hybrid DFT (HSE06) run on ordered Mg0.125Cd0.75Zn0.125Se (P-42m, #111), sulfur incorporated on the selenium sublattice (next to 3 Cd and 1 Mg), 1/16 substitution finished: computed largest gap near E_F = 1.830 eV, computed energy gap between occupied and unoccupied states = 1.830 eV
rVV10 run on SnLa2I2 (R-3m, #166), strontium incorporated on the lanthanum sublattice, 1/14 substitution finished: computed largest gap near E_F = 0.208 eV, computed energy gap between occupied and unoccupied states = 0.000 eV
DFT (LDA) run on zircon-type scandium orthoarsenate, silicon incorporated on the arsenic sublattice, doped with 25% silicon finished: computed largest gap near E_F = 3.690 eV, computed energy gap between occupied and unoccupied states = 0.000 eV
hybrid DFT (HSE06) run on HgZn3Se4 (P3m1) finished: computed largest gap near E_F = 1.199 eV, computed energy gap between occupied and unoccupied states = 1.199 eV
r2SCANh run on Nb2GeO6 (Cc, #9) finished: computed largest gap near E_F = 2.792 eV, computed energy gap between occupied and unoccupied states = 2.792 eV
ωB97X run on ordered Mg0.125Zn0.875O (C2, #5), neutral oxygen monovacancy (site 1 of 4), 32-site supercell finished: computed largest gap near E_F = 7.673 eV, computed energy gap between occupied and unoccupied states = 7.673 eV
hybrid DFT (HSE06) run on Ga2AlAsSb2 (Cm), Ge substituting for Al, 1 in 6 finished: computed largest gap near E_F = 0.707 eV, computed energy gap between occupied and unoccupied states = 0.000 eV
hybrid DFT (HSE06) run on ordered Cs0.5Li0.5I (Immm, #71) finished: computed largest gap near E_F = 4.724 eV, computed energy gap between occupied and unoccupied states = 4.724 eV
hybrid DFT (HSE06) run on Al6AsSb5 (Cm, #8), phosphorus incorporated on the antimony sublattice (site 4 of 5), 1/30 substitution finished: computed largest gap near E_F = 1.629 eV, computed energy gap between occupied and unoccupied states = 1.629 eV
hybrid DFT (HSE06) run on IrLa2NaO6 (P21/c, #14) finished: computed largest gap near E_F = 2.368 eV, largest atomic spin magnetic moment = 1.045 μB
hybrid DFT (HSE06) run on ordered Cd0.875Zn0.125Te (P3m1, #156), neutral tellurium monovacancy (site 3 of 8), 48-site supercell finished: computed largest gap near E_F = 1.422 eV, computed energy gap between occupied and unoccupied states = 1.422 eV
GW (G0W0 from r2SCAN) run on orthorhombic molybdic anhydride, arsenic incorporated on the molybdenum sublattice, doped with 12.5% arsenic finished: computed largest gap near E_F = 2.101 eV, computed energy gap between occupied and unoccupied states = 2.101 eV; vs expt.: undoped MoO3 (Pnma): band gap = 2.8 eV (powder, diffuse reflectance)
DFT (r2SCAN) run on HgCd5S4Se2 (P3m1, #156) finished: computed largest gap near E_F = 0.769 eV, computed energy gap between occupied and unoccupied states = 0.769 eV
TM run on ScIn2AlO6 (C2/m), As substituting for O (3-fold site), 1 in 24 finished: computed largest gap near E_F = 0.468 eV, computed energy gap between occupied and unoccupied states = 0.468 eV
OFR2 run on In2STe2 (Fdd2) finished: computed largest gap near E_F = 1.283 eV, computed energy gap between occupied and unoccupied states = 1.283 eV
hybrid DFT (HSE06) run on AlGaZnSe3Te (P1, #1), neutral aluminum-on-zinc antisite, 35-site supercell finished: computed largest gap near E_F = 2.431 eV, computed energy gap between occupied and unoccupied states = 0.000 eV
HSE12 run on RbBeCl3 (C2/m) finished: computed largest gap near E_F = 7.301 eV, computed energy gap between occupied and unoccupied states = 7.301 eV
DFT (PBEsol) run on HfSiC2 (P63mc, #186), tin incorporated on the silicon sublattice (site 2 of 2), 1/12 substitution finished: computed largest gap near E_F = 0.872 eV, computed energy gap between occupied and unoccupied states = 0.872 eV
LC-ωPBE run on NaCl-type magnesium selenide, nickel incorporated on the magnesium sublattice, 1/27 substitution finished: computed largest gap near E_F = 7.078 eV, computed energy gap between occupied and unoccupied states = 7.078 eV, net magnetic moment of the simulation cell (spin only) = 2 μB, largest atomic spin magnetic moment = 1.519 μB; vs expt.: undoped MgSe (zincblende, F-43m): band gap = 4.0 eV
HISS run on AgInPtO4 (Imma), Ni substituting for Ag, 1 in 4 (remark: doubtful: the moment doesn't fit the electron count, so bands are partly filled on this k-mesh) finished: computed largest gap near E_F = 2.333 eV, computed energy gap between occupied and unoccupied states = 0.000 eV, net magnetic moment of the simulation cell (spin only) = 2 μB, largest atomic spin magnetic moment = 1.775 μB
hybrid DFT (HSE06) run on NbAgCs2S4 (P-1, #2), gold incorporated on the silver sublattice, 1/4 substitution finished: computed largest gap near E_F = 3.065 eV, computed energy gap between occupied and unoccupied states = 3.065 eV
optPBE-vdW run on InAl3As3Sb (Pm), Be substituting for Al (next to 4 As), 1 in 12 finished: computed largest gap near E_F = 0.837 eV, computed energy gap between occupied and unoccupied states = 0.000 eV
hybrid DFT (HSE06) run on BeLiAs (P63mc, #186) finished: computed largest gap near E_F = 1.953 eV, computed energy gap between occupied and unoccupied states = 1.953 eV
hybrid DFT (HSE06) run on Ba2TlNbO6 (R-3), neutral O vacancy, 30-atom cell finished: computed largest gap near E_F = 2.960 eV, computed energy gap between occupied and unoccupied states = 2.960 eV
RS-DDH run on CdCu2SiS2Se2 (C2, #5), mercury incorporated on the cadmium sublattice, 1/4 substitution finished: computed largest gap near E_F = 1.520 eV, computed energy gap between occupied and unoccupied states = 1.520 eV
r2SCAN+D3(BJ) run on PbCa2I6 (P-31m, #162), neutral native iodine interstitial, 27-site supercell finished: computed largest gap near E_F = 1.930 eV, computed energy gap between occupied and unoccupied states = 0.000 eV
DFT (PBEsol) run on Pb7S2Se3Te2 (P-1), neutral Li interstitial, 28-atom cell finished: computed largest gap near E_F = 0.305 eV, computed energy gap between occupied and unoccupied states = 0.000 eV
hybrid DFT (HSE06) run on NiAs-type magnesium telluride finished: computed largest gap near E_F = 1.500 eV, computed energy gap between occupied and unoccupied states = 1.500 eV; vs expt.: MgTe (phase not stated): band gap = 3.6 eV
DFT (LDA) run on zinc-blende ZnS, tantalum incorporated on the zinc sublattice, 1/27 substitution (remark: doubtful: the moment doesn't fit the electron count, so bands are partly filled on this k-mesh) finished: computed largest gap near E_F = 1.978 eV, computed energy gap between occupied and unoccupied states = 0.000 eV; vs expt.: undoped ZnS (sphalerite, F-43m): band gap = 3.7 eV (0 K)
DFT (r2SCAN) run on double perovskite tricalcium tellurate, hydrogen incorporated on the oxygen sublattice (site 2 of 3), 1/24 substitution finished: computed largest gap near E_F = 2.340 eV, computed energy gap between occupied and unoccupied states = 0.597 eV
MS-PBEl run on pyrite-type SiN2, sodium incorporated on the silicon sublattice, 1/16 substitution finished: computed largest gap near E_F = 5.128 eV, computed energy gap between occupied and unoccupied states = 0.000 eV
DFT (PBEsol) run on ferroelectric lithium metatantalate (R3c, #161), germanium incorporated on the oxygen sublattice, 1/24 substitution finished: computed largest gap near E_F = 2.568 eV, computed energy gap between occupied and unoccupied states = 0.480 eV; vs expt.: undoped LiTaO3 (R3c): band gap = 4.5 eV (UV absorption edge)